Simulation summary

At the GGA-PBEsol level, substitutional Bi on the Sn site in orthorhombic SnHgCu2Se4 (Pmn2_1) (1 in 4) shows a lattice constant a of 8.193 Å, a lattice constant b of 7.047 Å, a lattice constant c of 6.759 Å, a mean distance from the doped site to its 4 nearest neighbours of 2.793 Å and a change in volume per atom of 1.133 %.
According to r²SCAN, substitutional Mn on the Ag site in tetragonal AgBaTeF (P4/nmm) (1 in 8) has a lattice constant a of 4.555 Å, a lattice constant c of 9.644 Å, a mean distance from the doped site to its 8 nearest neighbours of 3.040 Å and a change in volume per atom of -0.252 %.
According to r²SCAN, tetragonal InScYN3 (P4/nmm) has a lattice constant a of 3.336 Å, a lattice constant c of 13.99 Å, a density of 6.199 g/cm³, a mean distance to the nearest neighbour of 2.263 Å and a shortest distance between two atoms of 2.172 Å.
At the r²SCAN level, tetragonal GaZnTiZr (I-4m2) shows a lattice constant a of 4.180 Å and a lattice constant c of 7.741 Å.
At the r²SCAN level, Cd substituting for Au in BaAuSn3 (I4mm) (1 in 5) shows a lattice constant a of 5.106 Å, a lattice constant c of 11.17 Å, a mean distance from the doped site to its 5 nearest neighbours of 2.910 Å and a change in volume per atom of 1.679 %.
According to r2SCAN+D3(BJ), AgNCO (P21/m) has a lattice constant a of 3.295 Å, a lattice constant b of 6.150 Å, a lattice constant c of 5.610 Å, a density of 4.384 g/cm³, a mean distance to the nearest neighbour of 1.422 Å and a β of the conventional cell of 93.09 °. Experiment gives it a = 5.474, b = 6.378, c = 3.417 Å (neutron powder diffraction, on the paper's own axes) and a density of 4 g/cm³ (293 K).
At the r²SCAN level, Ag substituting for Hf in rock-salt HfC (Fm-3m) (1 in 16) shows a lattice constant a of 4.638 Å, a mean distance from the doped site to its 6 nearest neighbours of 2.404 Å and a change in volume per atom of 0.242 %.
According to r²SCAN, substitutional Sc on the Zr site (6-fold site) in hexagonal zirconium monoxide (11.1% Sc) has a lattice constant a of 5.308 Å, a lattice constant c of 3.139 Å, a mean distance from the doped site to its 6 nearest neighbours of 2.235 Å and a change in volume per atom of -0.792 %.